formula & symmetry & case & method & remark & result & measured \\
\hline
orthorhombic Al4Ge2Mn3 & Fdd2, #43 & double counting: fixed, bands: r2scan, kelvin: 600 & r²SCAN+DMFT at 600 K with a fixed double counting & - & change in resistivity ρ on lowering the assumed scattering rate from Γ to Γ/10 31 %; κ_el (DMFT, PM phase, T = 600 K) 1.8 W/(m·K) & - \\
Ti2CoRu2IrAl2 & R3m & (11-20) surface, no spin & DFT-PBEsol & - & WF 4.63 eV & - \\
tetragonal Al2SeSn(112) surface & I-42d, #122 & - & DFT (r2SCAN) & may be polar & surface energy γ 0.63 J/m² & - \\
monoclinic (NO)F·4HF & Cc, #9 & - & r²SCAN+rVV10 & - & density 1.82 g/cc; signed distance to the hull of all other phases (positive above) -13 meV per atom; cohesive energy 3.33 eV atom⁻¹ & - \\
orthorhombic O4PtTi & Cmmm, #65 & - & r²SCANh & - & volume per atom 10.6 Å3/atom & - \\
trigonal HfSeTe & P3m1, #156 & temperature: 300, bands: hse06, doping: 20 & Boltzmann transport at a constant relaxation time (r²SCAN's bands fitted to HSE06's, with spin-orbit coupling) & - & CRTA Seebeck coefficient α at a p-type carrier density of 10²⁰ cm⁻³ and 300 K 52 μV/K; hole conductivity effective mass m*_c (p = 10²⁰ cm⁻³, T = 300 K) 0.23 mₑ; Fermi surface complexity factor at 300 K for a hole concentration of 10²⁰ cm⁻³ 2.1; power factor S²σ at optimal hole doping at 300 K for a relaxation time of 10 fs 5.6 μW/(cm K²); p-type PF_max (best axis, 300 K, τ = 10 fs) 8.4 μW/(cm K²); best-to-worst-axis S²σ ratio at 300 K, at the hole concentration that maximizes the best-axis S²σ 137.1 & - \\
rhombohedral As3Mg3Y & R-3, #148 & - & DFT (r2SCAN) & - & total magnetic moment per atom 0.00 μ_B/atom & - \\
orthorhombic BaHMn2NTe2 & Imm2, #44 & - & DFT (r2SCAN) & - & volume per atom 25.2 Å3/atom & - \\
cubic N3OZr3 & I-43m, #217 & - & DFT (r2SCAN) & - & volume per atom 13.8 Å3/atom & - \\
hexagonal CoGe & P-62m, #189 & - & DFT-PBEsol & - & ρ(300 K) 6.2 μΩ cm & CoGe (P213): resistivity 120 μΩ cm (300 K) \\
monoclinic CF6O & P21, #4 & - & HSE06+D3 & - & ΔH_f -1.24 eV atom⁻¹ & - \\
trigonal CaS2Sn2 & P-3m1, #164 & - & r²SCAN+rVV10 & - & ΔH_f -1.07 eV atom⁻¹ & - \\
tetragonal Nb3Si8Tc & I4/mmm, #139 & - & DFT (r2SCAN) & - & total magnetic moment per atom 0.00 μ_B/atom & - \\
orthorhombic AsKLi2 & Pmmn, #59 & - & DFT (r2SCAN) & - & bulk modulus 22 GPa & - \\
GdReCo & Imma & (103) surface & DFT (r2SCAN) & - & surface energy γ 1.90 J/m² & - \\
zincblende AsGa & F-43m, #216 & - & DD-r²SCANH with spin-orbit coupling & - & minimum direct energy gap less the fundamental gap with the dielectric-dependent hybrid DD-r²SCANH 0.00 eV & - \\
rhombohedral Be3CoSc2 & R-3m, #166 & - & DFT (r2SCAN) & - & bulk modulus 104 GPa & - \\
orthorhombic Bi2FO3 & Amm2, #38 & - & r²SCAN+rVV10 & - & density 8.15 g/cc; signed distance to the hull of all other phases (positive above) 172 meV per atom; cohesive energy 3.84 eV atom⁻¹; Fermi-level density of states 0.25 per eV per atom & - \\
K2NaLaTc2O10 & P-4m2 & - & r²SCANh & - & volume per atom 15.9 Å3/atom & - \\
PdIBr & P42/n & - & DFT (r2SCAN) & - & G 2 GPa; E-modulus 6 GPa & - \\
orthorhombic CuGe2P3 & Imm2, #44 & - & hybrid DFT (HSE06) & - & calculated smallest valence-to-conduction band separation at the same k-point 0.60 eV & CuGe2P3 (E1, F-43m): optical gap 0.9 eV (powder, 300 K, diffuse reflection) \\
tetragonal HgN2Si & I-42d, #122 & - & a fit to the RPA's screening (on r²SCAN's bands) & - & range-separation parameter 1.43 Å⁻¹ & - \\
cubic AlIrLiTa & F-43m, #216 & temperature: 300 & DFT (r2SCAN) & - & lattice contribution to the c-axis thermal conductivity at 300 K from Boltzmann transport theory at the r2SCAN level 37.19 W/(m·K) & - \\
Tl2HgS4 & I-42m & - & r²SCAN+rVV10 & - & density 6.73 g/cc; cohesive energy 2.73 eV atom⁻¹ & - \\
rhombohedral Ni3O6W & R3, #146 & - & r²SCAN+U & - & density 7.33 g/cc; signed distance to the hull of all other phases (positive above) 56 meV per atom & - \\
CuTeBrCl4 & C2 & - & r²SCAN+U+rVV10 & - & total magnetic moment per atom 0.00 μ_B/atom & - \\
hexagonal GeNi(11-21) surface & P6/mmm, #191 & no spin & DFT (r2SCAN) & perhaps lowered by a distortion & surface energy γ 1.08 J/m² & - \\
loellingite As2Fe & - & - & DFT (r2SCAN) & - & bulk modulus 150 GPa & - \\
orthorhombic GaO2Rb & Pbca, #61 & - & hybrid DFT (HSE06) & - & calculated band gap 4.93 eV & - \\
orthorhombic Al3As3BeSe & Pmn21, #31 & - & HSEsol & - & volume per atom 21.0 Å3/atom & - \\
tetragonal MgP2Sn & P41212, #92 & - & hybrid DFT (HSE06) & - & calculated band gap 1.93 eV & - \\
monoclinic CdCuO4Pt & P2/m, #10 & - & r²SCAN+rVV10 & - & volume per atom 11.7 Å3/atom & - \\